According to DFT-r2SCAN, cubic Ca3LuPd4 (space group Im-3m, no. 229) has a mean linear thermal expansion coefficient at 300 K within the full quasi-harmonic approximation (r2SCAN) of 20.6 ppm/K and a magnitude of negative relative to positive mode contributions to the thermal expansion coefficient at 300 K (r2SCAN) of 0.0 %.

At the DFT-r2SCAN level, Tl2PbSb (space group P4/nmm) shows a mean linear thermal expansion coefficient at 300 K within the full quasi-harmonic approximation (r2SCAN) of 46.3 ppm/K, a degree of cancellation of the positive thermal expansivity contribution by negative-γ phonon modes at T = 300 K (r2SCAN meta-GGA) of 0.0 % and an isentropic pressure derivative of temperature (∂T/∂p)_S at 300 K (r2SCAN meta-GGA) of 21.1 K/GPa.

According to DFT-r2SCAN, TbFe2B2 (space group I4/mmm) (remark: 4f moments left out; the magnetic order is undecided) has a total magnetic moment per atom of 0.59 μB/atom.

At the r²SCAN+rVV10 level, Chevrel-phase AgMo6S8 shows a D_calc of 5.79 g cm⁻³, a signed distance to the hull of all other phases (positive above) of 39 meV/atom, an atomization energy per atom of 5.01 eV per atom and a DOS at EF of 0.49 per eV per atom.

According to DFT-r2SCAN, orthorhombic IrPS (space group Pmn21, no. 31) has an enthalpy of formation of -0.84 eV per atom.

According to DFT-r2SCAN, triclinic Li7NiMo2O10 (space group P-1, no. 2) has a D_calc of 4.31 g cm⁻³, a signed distance to the hull of all other phases (positive above) of 52 meV/atom, an atomization energy per atom of 4.89 eV per atom and a DOS at EF of 0.15 per eV per atom.

Measurements on TlCl (Pm-3m) find a band gap of 3.2 eV (single crystal, luminescence excitation spectra). At the DD-r²SCANH with spin-orbit coupling level, rock-salt TlCl (space group Fm-3m) shows a theoretical electronic band gap of 3.57 eV.

According to DFT-r2SCAN, hexagonal CsPtP (space group P-6m2, no. 187) has a total magnetic moment per atom of 0.00 μB/atom.

At the DFT-r2SCAN level, cubic NaCaAu4 (space group F-43m, no. 216) shows a total magnetic moment per atom of 0.00 μB/atom.

At the r²SCAN+D4 level, orthorhombic ZnGeClF3 (space group Pnma, no. 62) shows a mean atomic volume of 17.0 Å³/atom.

At the r²SCAN+rVV10 level, tetragonal CeNCl (space group P4/nmm, no. 129) shows an enthalpy of formation of -2.22 eV per atom.

According to DD-RSH-CAM with spin-orbit coupling, Tl2Hg3SeS3 (space group Cc) has a theoretical electronic band gap of 2.25 eV.

At the r²SCAN+rVV10 level, tetragonal NaLiZnBr4 (space group I-4, no. 82) shows a pressure coefficient of the mean refractive index of 55.46 10⁻³ per GPa, a largest longitudinal-mode acousto-optic figure of merit of 73.73 10⁻¹⁵ s³/kg and a largest Brillouin scattering figure of merit n⁷p²/ρv of 457.8 10⁻⁹ m² s/kg.

At the DFT-r2SCAN level, tetragonal YCo4P3 (space group P4/mmm, no. 123) (remark: the magnetic order is undecided) shows a maximum local moment m_max of 0.44 μB, a volume magnetization μ0M of 0.00 T, a magnitude of the spin polarization at the Fermi level of 0.0 % and an energy of the lowest non-ferromagnetic order relative to the ferromagnetic state of -2 meV per magnetic atom.

At the r²SCAN+D4 level, orthorhombic RhOCl (space group Pmmn, no. 59) shows a total magnetic moment per atom of 0.00 μB/atom.

According to DFT-r2SCAN, hexagonal La3WO6(BO3) (space group P63, no. 173) has a D_calc of 6.60 g cm⁻³, a signed distance to the hull of all other phases (positive above) of -17 meV/atom and an atomization energy per atom of 7.00 eV per atom.

At the DFT-r2SCAN level, antiperovskite Y3TlC (space group Pm-3m, no. 221) shows a mean atomic volume of 23.7 Å³/atom.

At the r²SCAN, averaged at 300 K level, HgPSeS2 (space group P-1) shows an average hole effective mass of 0.87 m₀.

In the lab, Cu2O (Pn-3m) shows a band gap of 2.17 eV (cuprite). At the DFT-HSE06 level, Cu2O (space group Pn-3m) shows a theoretical minimum vertical gap between the valence and conduction bands of 2.03 eV.

According to phonons alone in PBEsol, at 300 K, ScH (space group P-3m1) has an electron mean free path at 300 K of 6.8 nm.

According to r²SCAN+rVV10, BaMg4Hg5 (space group R-3m) has a total magnetic moment per atom of 0.00 μB/atom.

At the r²SCAN+rVV10 level, TaSCl2 (space group C2/m) shows a total magnetic moment per atom of 0.00 μB/atom.

At the r²SCAN, from the Fermi surface level, tetragonal ZrCuSiAs (space group P4/nmm, no. 129) shows an average plasma frequency ωp of 3.34 eV.

According to DFT-r2SCAN, cubic NaTl2GaF6 (space group Fm-3m, no. 225) has a theoretical electronic band gap of 4.89 eV.

According to DFT-r2SCAN, rhombohedral YbSiF6 (space group R-3, no. 148) has a D_calc of 4.84 g cm⁻³ and an atomization energy per atom of 5.17 eV per atom.

According to r²SCAN+rVV10, triclinic Bi4Re2O13 (space group P1, no. 1) has an εs of 47.1.

At the r²SCAN+rVV10 level, triclinic PbGa2SiS6 (space group P1, no. 1) shows an enthalpy of formation of -0.78 eV per atom.

At the DFT-r2SCAN level, monoclinic BaSnH (space group P21/m, no. 11) shows a total magnetic moment per atom of 0.00 μB/atom.

According to DFT-r2SCAN, tetragonal BaNb5O8 (space group P4/m, no. 83) has a smallest principal value of ħω_p of 2.09 eV, a flat-surface absorptance averaged over the solar spectrum of 66 %, a luminous transmittance in daylight (200 nm film) of 0.0 % and a second-largest principal plasma energy ħω_p as a fraction of the largest of 0.77.

According to r²SCAN+rVV10, from the optical spectrum, trigonal In2MoS2 (space group P3m1, no. 156) (wavelength: 633, thickness: 10) has a Drude plasma frequency of 5.92 eV.

At the DFT-PBE level, rhombohedral NaCu2Ge (space group R-3m, no. 166) shows a total magnetic moment per atom of 0.00 μB/atom.

At the DFT-r2SCAN level, NaMo6Se8 (space group R-3) shows a flat-surface absorptance averaged over the solar spectrum of 64 %, a luminous transmittance in daylight (200 nm film) of 0.0 %, a second-largest principal plasma energy ħω_p as a fraction of the largest of 1, a reflectance (555 nm) of 41 %, a plasmonic quality factor −ε1/ε2 at 555 nm of 0.00 and a reflectance contrast between polarisations at 555 nm of 0 points.